PtHg2 (P4/mmm) by r2SCAN => formation energy -0.11 eV per atom; vs observed: formation enthalpy -44.4 kJ/mol (quoted)